Calculated properties

- Ti$_3$LiS$_6$ (P$\bar{3}$m1), +1% equibiaxial strain in (0001): PBE+D3(BJ) strain along the (0001) plane normal -0.388 %
- Al$_2$PAs (P$\bar{4}$m2): GFN1-xTB (tight binding) mean atomic volume 21.4 Å^3/atom
- HfZrTiS6, 2D form: DFT-LDA ionization energy 6.40 eV
- zinc germanium nitride (R3m): SevenNet-0+D3(BJ) (machine-learned potential) K$_0$ 163 GPa
- WMo6 (Fmmm): DFT (PBEsol) mean atomic volume 15.4 Å^3/atom
- Mn$_5$NdSr$_4$O$_{15}$ (C2/m): PBE+U ΔE$_f$ -2.57 eV/atom
- cristobalite-type BPO4 (I-4), -1% uniaxial strain along [110]: r2SCAN meta-GGA lowest Γ-point phonon frequency excluding acoustic modes (imaginary reported as negative) 239.9 cm⁻¹, ⟨ε$_∞$⟩ 2.539, polarization-averaged long-wavelength refractive index 1.593; vs experimental value: unstrained BPO4 (high-cristobalite type, I-4): refractive index = 1.597 (at 589 nm, mean index); unstrained BPO4 (tetragonal I-4): electronic permittivity = 2.7 (single crystal, in the basal plane, 300 K, FTIR reflectivity)
- Pb6CdZnSe8 (P2/m), +3% biaxial strain in the (001) plane, other dimensions held: DFT (PBE) mean nearest-neighbor separation 2.860 Å, shortest Zn–neighbor distance in the first coordination shell 2.462 Å, longest Zn–X distance (X = first-shell neighbor) 2.462 Å